DFT results

1. InLiS2 (P3m1): PET-MAD-S 1.6 (machine-learned potential) atomic volume 20.5 Å^3/atom; vs experiment: InLiS2 (Pna21): volume 22.43 Å³/atom (diffraction)
2. In5AuBa (P4/mmm): SG4 (remark: without LO-TO splitting) highest-frequency Γ mode without LO–TO splitting 149 1/cm
3. Cs2SrOsO6 (Fm-3m): r²SCAN (remark: without LO-TO splitting) highest-frequency Γ mode without LO–TO splitting 821 1/cm
4. SnSi2Ge3 (I-4m2), +2% uniaxial strain along [001]: DFT-LDA calculated energy band gap 0.15 eV